First-principles data

Crystal  Space group  System  experiment  Method  Remark  Result
CuSiO3  Pmma  -  -  RS-DDH  not the ground state  net magnetic moment μ 0.20 μB/atom
GaGeO3  P-31m  under uniaxial strain of -3.6% in the [11-20] direction  -  SevenNet-0 (machine-learned potential)  -  strain energy Es 8.896 meV/atom; uniaxial stress (tension positive) -5.910 GPa
LiLaS2  I4_1/amd  -  -  HSE06 hybrid DFT  -  calculated energy band gap 3.05 eV
Cd6Te5Se  Cm  +0.75% equibiaxial strain in (010)  -  rev-vdW-DF2  -  calculated energy band gap 0.29 eV
TaCu2Al  Fm-3m  -  -  GGA-PBEsol  -  isotropically averaged Drude plasma energy 4.376 eV; orientation-averaged ρλ product 13.23 10⁻¹⁶ Ω m²; Hill-averaged Poisson ratio 0.376; longitudinal sound speed in the polycrystalline material 4.848 km s⁻¹; transverse sound velocity vt of the polycrystalline aggregate 2.159 km s⁻¹; θD from the mean sound velocity 302.7 K
Sr2NiAuP2  P-6m2  -  -  GGA-PBEsol  -  B0 79 GPa
Nd2Ir3Pt  R-3m  -  -  MACE-MPA-0 (machine-learned potential)  -  formation enthalpy -0.77 eV atom⁻¹
Ba2TaSnO6  Fm-3m  -  -  SCAN+rVV10  -  volume 14.8 Å³/atom
Sc2Co3Ir  R-3m  -  -  HSE06 hybrid DFT  doubtful: a missing or small moment may come from starting with too little spin, or none  density of states within about 0.4 eV of the Fermi energy 0.726 states/eV per atom; highest Γ-point phonon frequency of the simulation cell 300.4 1/cm
HfTi2InC  P4/mmm  -  -  optB88-vdW  -  lowest optical-branch frequency at the BZ center (negative for an imaginary mode) 113.2 1/cm
GeSi3  Pmmn  +1.5% biaxial strain in the (001) plane  -  GFN1-xTB (tight binding)  -  volume 22.9 Å³/atom
In2Al2N3P  Pmm2  -  -  HSE06 hybrid DFT  -  calculated energy band gap 0.80 eV
Cu3O  P6_322  -  -  r2SCAN meta-GGA  -  formation enthalpy -0.16 eV atom⁻¹
SrClBr  R-3m  +1% equibiaxial strain in (11-20)  -  HSE06 hybrid DFT  -  calculated smallest valence-to-conduction band gap at the same k-point 6.138 eV
Ti3IrPdIn3  P-6  -  -  HSE06 hybrid DFT  -  density of states within about 0.2 eV of the Fermi energy 0.438 states/eV per atom
Zn2CdS2Se  P3m1  -  -  GGA-PBEsol  -  formation enthalpy -0.49 eV atom⁻¹
Ba2CaScSb2  P-4m2  -  -  HSE06 hybrid DFT  -  density of states within about 0.2 eV of the Fermi energy 0.997 states/eV per atom; G_Hill 12.77 GPa; Hill Young's modulus EH 32.70 GPa; elastic stiffness coefficient c11 60.50 GPa; elastic stiffness coefficient c12 23.06 GPa; elastic stiffness coefficient c13 12.54 GPa
LiBSe2  I-42d  at 1.5 GPa  -  r2SCAN0  -  calculated energy band gap 3.63 eV
Co2AlSi  Fm-3m  -  -  vdW-DF2  without LO-TO splitting  top zone-centre optical mode 326 1/cm
CaZrPt2Sn  I-4m2  -  -  r2SCAN meta-GGA  -  theoretical density 9.622 g/cm^3; nearest-neighbor distance averaged over all atoms 2.781 Å; unit-cell edge length a 4.310 Å; cell length c 11.90 Å; ⟨dNN⟩ (Zr site, 8-fold coordination) 2.895 Å
InGaAl2N4  I-42m  +2.4% biaxial strain in the (001) plane  -  evGW0@r2SCAN  -  calculated energy band gap 3.29 eV
Ti3N  P6_322  -  -  rev-vdW-DF2  -  density of states within about 0.2 eV of the Fermi energy 0.624 states/eV per atom
CaF2-type platinum dialuminide  -  under uniaxial strain of -1.2% in the [001] direction  -  HSE06 hybrid DFT  -  lowest optical-branch frequency at the BZ center (negative for an imaginary mode) 237.2 1/cm
RhAl7  P4/mmm  -  -  HSE06 hybrid DFT  -  lowest optical-branch frequency at the BZ center (negative for an imaginary mode) 67.32 1/cm
In2Ga2AlP5  Imm2  -  -  r2SCAN meta-GGA  -  calculated smallest valence-to-conduction band gap at the same k-point 1.887 eV
LiAlF4  Cmmm  -  -  GGA-PBEsol  -  formation enthalpy -3.35 eV atom⁻¹
Mg3Cd2O5  I4/mmm  -  -  r2SCAN meta-GGA  without LO-TO splitting  top zone-centre optical mode 635 1/cm
Ta3W2Cu  P4/mmm  -  -  SevenNet-l3i5 (machine-learned potential)  -  formation enthalpy -0.07 eV atom⁻¹
TiRhNiAl  F-43m  -  -  HSE12s  -  density of states within about 0.2 eV of the Fermi energy 0.603 states/eV per atom; avg. Fermi velocity vF 3.937 10⁵ m/s
Ni2In  Fd-3m  -  Ni2In (P63/mmc): volume 12.97 Å³/atom (diffraction)  SevenNet-0 (machine-learned potential)  -  volume 14.0 Å³/atom
HfZr3CN3  Pm-3m  -  -  GGA-PBEsol  without LO-TO splitting  top zone-centre optical mode 556 1/cm
ZrAuAl2  P4/mmm  -  -  DFT-LDA  -  volume 16.8 Å³/atom